formula; symmetry; functional; remark; highest zone-center phonon frequency [cm-1]; experiment
Na6OTe2; P-3m1; MACE-MPA-0 (machine-learned potential); without LO-TO splitting; 361; -
ordered Ga₀.₈Al₀.₂Sb; I-4; DFT (PBEsol); without LO-TO splitting; 301; -
RbNa₂TaSe₄; I-42m; DFT (PBEsol); without LO-TO splitting; 271; -
Cs₂TeI₄; I4/mmm; DFT (PBEsol); without LO-TO splitting; 134; -
Pd4Ni5; I4/mmm; DFT (r2SCAN); without LO-TO splitting; 255; -
KBaHgSb; F-43m; PET-OMat-S (machine-learned potential); without LO-TO splitting; 113; -
Hf2Pt2GaBi; I-42d; DFT (PBEsol); without LO-TO splitting; 191; -
TaCu₂; P6/mmm; DFT (PBEsol); without LO-TO splitting; 261; -
Ti₂Pd₂AlSb; I-42d; DFT (PBEsol); without LO-TO splitting; 318; -
Pb4SnSe5; Immm; DFT (PBEsol); without LO-TO splitting; 147; Pb0.8Sn0.2Se (alloy, Fm-3m): highest zone-centre phonon = 49 cm⁻¹ (film, 300 K, infrared reflectance)
Ba₂Pd₆AlSb; R-3m; DFT (PBEsol); without LO-TO splitting; 407; -
Fe₄Pt₃Ni; P4/mmm; DFT (PBEsol); without LO-TO splitting; 276; -
GaB₄As₅; Imm2; PET-OMat-S (machine-learned potential); without LO-TO splitting; 662; -
PdNi₄; C2/m; SevenNet-l3i5 (machine-learned potential); without LO-TO splitting; 254; -
TaPdZn₂; P4/mmm; SevenNet-0 (machine-learned potential); "doubtful: it relaxed to a cell whose proportions differ from the given one's by over 8%; without LO-TO splitting"; 203; -
TiIr₃; P6₃/mmc; PET-MAD-S 1.6 (machine-learned potential); without LO-TO splitting; 231; -
Ru2PtCuAl2; P4/mmm; DFT (PBEsol); without LO-TO splitting; 343; -
V₅Cr₄Zn; P4/mmm; MACE-MPA-0 (machine-learned potential); without LO-TO splitting; 313; -
ZrV₂B₂; I4/mmm; PET-OMat-S (machine-learned potential); without LO-TO splitting; 665; -
InAl₃AsSb₃; Cm; DFT (PBEsol); without LO-TO splitting; 343; -
Tl2ReBr6; C2/m; rVV10; "not the ground state; without LO-TO splitting"; 206; -
Co₄PdNi₃; C2/m; DFT (PBEsol); without LO-TO splitting; 316; -
Pd₈CuIn₂; C2/m; DFT (PBEsol); without LO-TO splitting; 210; -
YZr₄N₄; I4/m; DFT (PBEsol); without LO-TO splitting; 529; -